Simulation summary

We ran AM05 on Ga<sub>4</sub>Hg<sub>3</sub>Sr<sub>2</sub>Zn (P-4m2, tetragonal) and found that its electronic density of states near the Fermi level (within about 0.2 eV) is 0.340 states/eV per atom.
We ran SevenNet-l3i5 (machine-learned potential) on GeRh<sub>4</sub>TiZn<sub>2</sub> (I4mm, tetragonal) and found that its V/N is 14.1 Å³/atom.
When Mg2GeO4 (I4/mmm) is calculated with DFT-PBEsol, the electron effective mass is 0.29 m_e.
Experiment gives ScSi2 (P6/mmm) a volume of 14.97 Å³/atom (diffraction). When ScSi<sub>2</sub> (scandium disilicide) (I4<sub>1</sub>/amd, tetragonal) is calculated with r2SCAN+D3(BJ), the V/N is 16.9 Å³/atom.
When Al<sub>3</sub>GaP<sub>4</sub> (Pmm2, orthorhombic) ((100) biaxial strain, ε = +0.75%) is calculated with DFT-PBEsol, the largest Ga–ligand distance in the first coordination shell is 2.374 Å and the perpendicular strain ε<sub>⊥</sub> along the (100) normal is -0.451 %.
We ran PBEsol+DMFT on Sc2Co3Si (P63/mmc) and found that its calculated energy gap is 0.00 eV.
In experiments on WC (P-6m2), the volume is 10.38 Å³/atom (300 K, diffraction). We ran DFT-r2SCAN on WC (tungsten carbide) (P4/nmm, tetragonal) and found that its V/N is 10.5 Å³/atom.
When BiMgSSe (R3m, rhombohedral) is calculated with PET-OMat-S (machine-learned potential), the elastic constant C<sub>11</sub> is 47.05 GPa, the elastic constant C<sub>12</sub> is 60.98 GPa, the elastic constant C<sub>13</sub> is 29.62 GPa, the elastic constant C<sub>33</sub> is 95.25 GPa and the elastic constant C<sub>44</sub> is -252.0 GPa.
When Cr<sub>2</sub>HfIn (P4/mmm, tetragonal) is calculated with DFT-r2SCAN (remark: not the ground state; doubtful), the electronic density of states near the Fermi level (within about 0.2 eV) is 0.522 states/eV per atom, the mean Fermi speed is 2.741 10⁵ m/s and the spin polarization ratio near the Fermi energy is -85.51 %.
When AlAs<sub>2</sub>BiGa<sub>2</sub> (P3m1, trigonal) is calculated with DFT-r2SCAN, the V/N is 25.7 Å³/atom.
We ran SOGGA11 on Ir<sub>2</sub>PdTa<sub>3</sub> (P4/mmm, tetragonal) and found that its calculated energy gap is 0.00 eV.
We ran PBEsol+DMFT on ScMn2B6 (Immm) and found that its maximum long-time d-shell magnetic moment in the paramagnetic phase is 0.554 Bohr magnetons, its max. instantaneous d moment is 1.944 Bohr magnetons and its mass enhancement m*/m is 1.648.